Computed values

Au₃NaS₂ in R3̄m
functional: r2SCAN+rVV10
magnetic moment: 0.00 μ_B/atom

CaBiO2Cl in P21/m
functional: r2SCAN+U
V/N: 19.8 Å^3/atom

PdK₄P₂Br₂ in Ima2
functional: r2SCAN+rVV10
calculated density: 2.91 g cm⁻³
E_coh: 3.20 eV atom⁻¹

MnSrP₂ in P2₁/m
functional: r²SCAN
formation energy per atom: -0.98 eV atom⁻¹

CrRb₂F₄ in P4/mmm
functional: r2SCAN+U
magnetic moment: 0.00 μ_B/atom

TaRuNa₂O₆ in P2₁/c
functional: HSE
theoretical Eg^dir: 1.56 eV
calculated density: 6.27 g cm⁻³

OsLa₂Ca₇ in R3̄m
functional: r²SCAN
V/N: 42.0 Å^3/atom

MnO2 in Fd-3m, compare: structure
functional: GGA-PBEsol
electronic band gap from the PBE functional revised for solids (PBEsol): 0.32 eV
expt.: MnO2 (P42/mnm): band gap 0.26 eV (powder)

Zn₄TlAsSe₄ in Imm2
functional: r2SCAN+rVV10
magnetic moment: 0.00 μ_B/atom

Al(OH)F2 in C2/c
functional: r²SCAN
bulk elastic modulus: 70 GPa

NiLi₂GeO₄ in Imma
functional: r²SCAN
maximum magnetic moment on an individual atom: 1.56 Bohr magnetons
net magnetization: 0.00 T
FM stabilisation energy against the most favourable competing order: -187 meV per magnetic atom

Fe₃NiNa₄O₈ in C2/m
functional: r²SCAN
theoretical Eg^dir: 0.52 eV

Cs2NaInH6 in R-3m
functional: r²SCAN
formation energy per atom: -0.20 eV atom⁻¹

RuCl₂F₂ in P2₁/c
functional: r2SCAN+rVV10
theoretical band-gap energy: 0.97 eV

Ga₃Ti₂Zr₃ in P6₃/mcm
functional: r²SCAN
formation energy per atom: -0.59 eV atom⁻¹

LiMgPdSn-type AlCoFeCr
functional: r²SCAN
magnetic moment: 0.50 μ_B/atom
expt.: AlCoFeCr (alloy, Pm-3m): saturation moment per atom 0.5175 μB (saturation magnetization at 5 K)